First-principles data

As measured, Ni2MnSb (Fm-3m) has a volume of 13.50 Å³/atom (diffraction). Within DFT-PBE, Heusler Ni2MnSb (space group Fm-3m) is found to have a volume per atom of 14 Å³ per atom.